[DFT (r2SCAN)] tetragonal CaPd₂As₂ in I4/mmm: bulk modulus = 98 GPa
[DFT (r2SCAN)] rhombohedral TaCo in R3̄m: bulk modulus = 202 GPa
[DFT (PBEsol)] Nb4Al4Si2C9 in P-3m1: bulk modulus = 231 GPa
[r2SCAN+rVV10] CsPt3In4Ga in P6/mmm: bulk modulus = 39 GPa
[DFT (r2SCAN)] orthorhombic Th₃Os₂Ir₂Si₄ in Immm: bulk modulus = 175 GPa
[DFT (r2SCAN)] cubic Ca₃ZnC in Pm3̄m: bulk modulus = 42 GPa
[DFT (r2SCAN)] tetragonal Re₉Al₈Si₁₀ in I4mm: bulk modulus = 228 GPa
[DFT (PBEsol)] tetragonal Y₂Mg₁₁Si in P4/nmm: bulk modulus = 44 GPa
[DFT (r2SCAN)] triclinic Ca₇Pb₂Ge₇F₄₈ in P1: bulk modulus = 13 GPa
[DFT (r2SCAN)] rhombohedral BiMgTe in R3̄m: bulk modulus = 18 GPa
[DFT (r2SCAN)] orthorhombic RbAlP₂ in P2₁2₁2₁: bulk modulus = 32 GPa
[DFT (r2SCAN)] orthorhombic Lu₂O₂Te in Pnma: bulk modulus = 94 GPa
[DFT (PBEsol)] trigonal Ti₃C in P3̄m1: bulk modulus = 142 GPa
[DFT (r2SCAN)] zircon-type LaVO₄: bulk modulus = 115 GPa; vs experimental value: LaVO4 (I41/amd): bulk modulus 93 GPa (nanostructure, high-pressure XRD)
[DFT (r2SCAN)] V19S36 in P1: bulk modulus = 40 GPa
[DFT (r2SCAN)] orthorhombic Cs₂Pt₄Ge₃Si in Pnma: bulk modulus = 41 GPa
[DFT (r2SCAN)] TaSi4N7 in F-43m: bulk modulus = 244 GPa
[DFT (r2SCAN)] monoclinic Na₄Hf₃Ti₉N₁₆ in Pm: bulk modulus = 175 GPa
[DFT (r2SCAN)] orthorhombic Rb₂MgMn₂ZnAs₄ in C222: bulk modulus = 27 GPa
[DFT (r2SCAN)] orthorhombic MnTi₂O₅ in Cmcm: bulk modulus = 181 GPa
[r2SCAN+rVV10] rhombohedral TlSbF₆ in R3̄: bulk modulus = 26 GPa
[DFT (r2SCAN)] monoclinic Na₄GeNb₂TeO₁₂ in C2/m: bulk modulus = 127 GPa
[r2SCAN+rVV10] Be6BPO4N4 in Pmn21: bulk modulus = 251 GPa
[r2SCAN+rVV10] orthorhombic RuCd₇As₁₆ in I222: bulk modulus = 49 GPa
[DFT (r2SCAN)] monoclinic Nd₂MgHfO₆ in P2₁/c: bulk modulus = 159 GPa
[r2SCAN+rVV10] Mg12Zn2AlMoTe16 in I-42m: bulk modulus = 40 GPa
[DFT (r2SCAN)] triclinic ScTi₃S₆ in P1̄: bulk modulus = 65 GPa
[DFT (r2SCAN)] tetragonal ThNi₂Si₂ in I4/mmm: bulk modulus = 160 GPa
[DFT (r2SCAN)] Hf in P6/mmm: bulk modulus = 112 GPa; vs experimental value: Hf (hexagonal, P63/mmc): bulk modulus 110 GPa
[r2SCAN+rVV10] Cu2MgHfTe4 in P-42m: bulk modulus = 29 GPa
[r2SCAN+D4] rhombohedral Sc₂ZrC₂Bi₂ in R3m: bulk modulus = 62 GPa
[DFT (r2SCAN)] V5Ge3 in P63/mcm: bulk modulus = 124 GPa